crystal & space group & case & functional & remark & result & experiment \\
\hline
Au2Pb & Fd-3m & (110) biaxial strain, ε_∥ = +3.6%, ε_⊥ = 0 & PBEsol & - & elastic strain energy 34.71 meV atom⁻¹; average in-plane stress (σ_xx + σ_yy)/2 (tensile > 0) 6.628 GPa & - \\
WO3 & P-421m & (001) in-plane biaxial strain of +0.75% & PET-OMAD-S (machine-learned potential) & - & mean atomic volume 14.0 Å³/atom & unstrained WO3 (P21/c): volume 13.24 Å³/atom (diffraction) \\
InS & Pnnm & +3.6% biaxial strain in the (100) plane & MACE-MPA-0 (machine-learned potential) & doubtful: it relaxed to a cell whose proportions differ from the given one's by over 8%; without LO-TO splitting & highest optical phonon frequency at Γ 288 1/cm & unstrained InS (Pnnm): highest zone-centre phonon 317.6 cm⁻¹ (single crystal, 300 K, Raman scattering) \\
HfZr3AlN3 & P-6m2 & - & LAK & - & average DOS within approximately ±0.4 eV of the Fermi level 0.246 states/eV per atom & - \\
CaCdF4 & P4/mmm & (100) in-plane biaxial strain of +0.8% & LDA & doubtful; without LO-TO splitting & highest optical phonon frequency at Γ 402 1/cm & - \\
Mn6IrPt & P-6m2 & (0001) biaxial strain, ε_∥ = +1.5%, ε_⊥ = 0 & PET-OMat-S (machine-learned potential) & - & elastic strain energy 6.744 meV atom⁻¹; average in-plane stress (σ_xx + σ_yy)/2 (tensile > 0) 5.566 GPa & - \\
ZrSiC2 & R3m & +0.8% uniaxial strain along [0001] & PBEsol & - & mean ε_trans -0.200 % & - \\
WMoGeSi3 & Amm2 & +2% uniaxial strain along [100] & PBE & - & a 4.696 Å; b 4.591 Å; c 7.945 Å; ρ 8.467 g/cm3; mean nearest-neighbor separation 2.616 Å; minimum first-shell coordination distance d_min of Mo 2.643 Å & - \\
anti-Ruddlesden-Popper Ca4P2O & - & (110) in-plane biaxial strain of +2.25% & GLLB-SC & - & hole effective mass m_h* harmonically averaged over directions 0.529 m_0 & - \\
Ge2As2STe4 & Cm & at the lattice parameters of Ge2Sb2STe4 & SCAN & - & computed minimum direct band gap 0.370 eV & - \\
HfWO5 & Pmn21 & - & PBEsol & - & enthalpy of formation -2.70 eV/atom & - \\
VMoN2 & P-3m1 & - & PET-OMAD-S (machine-learned potential) & doubtful: the cell's symmetry or starting geometry may have kept it from a lower structure & enthalpy of formation -0.97 eV/atom & - \\
MgCo3O4 & P3m1 & - & PBEsol & not the ground state & ρ 4.892 g/cm3; mean nearest-neighbor separation 1.929 Å; a 3.176 Å; c 10.30 Å; ⟨d_NN⟩ (Co site, 4-fold coordination) 1.939 Å & - \\
SnGe2Si & Cm & Cm ordering, 50% unlike pairs & PET-MAD-S 1.6 (machine-learned potential) & - & enthalpy of formation 0.07 eV/atom & - \\
α-MoB2 & P6/mmm & -2% biaxial strain in the (0001) plane & PET-OMAD-S (machine-learned potential) & without LO-TO splitting & highest optical phonon frequency at Γ 931 1/cm & - \\
TaWSSe3 & Pm & +3% axial strain in the [100] direction & r2SCAN+D3(BJ) & - & average DOS within approximately ±0.4 eV of the Fermi level 0.297 states/eV per atom; elastic strain energy 10.02 meV atom⁻¹; uniaxial stress (+ tensile, − compressive) 5.219 GPa & - \\